Computed values

As measured, unstrained La2Si2O7 (P-1) has a volume of 13.17 Å³/atom (diffraction). According to DFT (PBEsol), H-type La2Si2O7 in P-1 (+1.6% uniaxial strain along [010]) has a volume of 13.1 Å³ per atom. At the mBEEF level, In4AlP4Sb in R3m (remark: doubtful: the cell isn't fully relaxed) shows a volume of 26.3 Å³ per atom. According to PET-OMat-S (machine-learned potential), GdSb2 in P4/nmm has a volume of 28.4 Å³ per atom. According to optPBE-vdW, NbSn in I4/mmm has a volume of 23.1 Å³ per atom. At the DFT (PBEsol) level, Ti3Co2Cu3 in P-62m shows a volume of 13.0 Å³ per atom. At the DFT (PBEsol) level, Hf2Nb2B3 in C2/m (under biaxial strain of +2% in the (001) plane) shows a volume of 14.7 Å³ per atom. According to EAM (force field), MoCu5 in P-62m has a volume of 12.8 Å³ per atom. According to MACE-MPA-0 (machine-learned potential), Pb7Se6Te in R3m has a volume of 40.2 Å³ per atom.